compound & symmetry & system & measured & functional & remark & volume per atom [Å³ per atom] \\
\hline
BeZn3SSe3 & Cm & - & - & r2SCAN & - & 20.5 \\
W$_{2}$NbTaSe$_{6}$Te$_{2}$ & P3m1 & - & - & r²SCAN+rVV10 & - & 22.6 \\
Sc$_{2}$GeSe & P3m1 & - & - & OFR2 & - & 20.6 \\
MgGeZnSe$_{3}$ & P3m1 & under 0.5 GPa & - & HSE06 & - & 20.5 \\
NbTaS & P4mm & - & - & vdW-DF-cx & - & 16.7 \\
Cr4Mo3 & C2/m & - & - & PET-OMat-S (machine-learned potential) & - & 13.5 \\
Co$_{3}$MoTi$_{4}$ & P4/mmm & - & - & r2SCAN & - & 13.6 \\
SnSi8C & R3m & -2.4% uniaxial strain along [11-20] & - & HSE06 & - & 19.1 \\
AuPt$_{5}$ & P$\bar{6}$2m & - & - & SevenNet-l3i5 (machine-learned potential) & - & 16.2 \\
InSbTe$_{2}$ & R3m & - & - & rVV10 & - & 34.8 \\
SbAsTe3 & C2/m & - & - & r²SCAN+D3(BJ) & - & 31.3 \\
Ni$_{4}$Pd$_{4}$Fe & I4/mmm & biaxial ε$_{∥}$ = -1.5%, (110) plane & - & r2SCAN & - & 12.7 \\
Mo$_{8}$Ni & I4/mmm & - & - & HSE06 & - & 14.9 \\
SnMo$_{4}$V & Cmmm & under 3 GPa & - & r2SCAN & - & 15.8 \\
AlCrF$_{6}$ & R$\bar{3}$ & - & - & WC & - & 11.5 \\
ordered TiTe$_{0.5}$Se$_{0.5}$ & P$\bar{6}$m2 & - & - & r2SCAN & - & 19.2 \\
Al$_{3}$PtIrMo$_{3}$ & R3 & - & - & r²SCAN+rVV10 & - & 14.9 \\
Pt$_{2}$SnS$_{2}$Se$_{4}$ & Cm & - & - & rev-vdW-DF2 & - & 21.8 \\
SnSr$_{2}$I$_{6}$ & R$\bar{3}$m & under 3 GPa & - & HSE06+D3 & - & 38.4 \\
ordered Hg$_{0.25}$Zn$_{0.75}$S & P$\bar{4}$3m & P$\bar{4}$3m ordering & - & PBEsol & - & 20.7 \\
D019 MoCo$_{3}$ & - & - & volume = 11.69 Å³/atom (diffraction) & PBEsol & - & 11.1 \\
HgMn₂GeO₆ & R3, No. 146 & - & - & PET-OMat-S (machine-learned potential) & - & 11.6 \\
WVSi4C6 & P3m1 & - & - & r2SCAN & - & 11.0 \\
CrMnMoO$_{6}$ & P312 & - & - & PBEsol & not the ground state; doubtful & 9.6 \\
NbLaBa$_{2}$O$_{6}$ & C2/m & +1.5% strain applied along the [010] axis & unstrained NbLaBa2O6 (C2/m): volume = 15.61 Å³/atom (300 K, diffraction) & r2SCAN & - & 16.3 \\
In$_{2}$ScSiS$_{2}$ & C2/c & under 1 GPa & - & BEEF-vdW & - & 22.6 \\
Ca$_{3}$PbO$_{4}$ & Pm$\bar{3}$m & - & - & WC & - & 14.7 \\
GaZn$_{3}$Ni$_{4}$Mn$_{4}$Nb$_{4}$ & P$\bar{4}$3m & - & - & r2SCAN & - & 13.0 \\
NiCo$_{3}$Ir & Imm2 & - & - & rVV10 & - & 11.9 \\
PdNi$_{2}$Co$_{3}$FeMn & P$\bar{1}$ & - & - & PBEsol & - & 11.3 \\
In$_{2}$Cu$_{2}$NiAgZr$_{2}$ & P$\bar{4}$m2 & - & - & r2SCAN & - & 16.8 \\
beta-SrGeP$_{2}$O$_{8}$ & - & - & SrGeP2O8 (C2/c): volume = 12.17 Å³/atom (293 K, diffraction) & SOGGA11 & - & 13.7 \\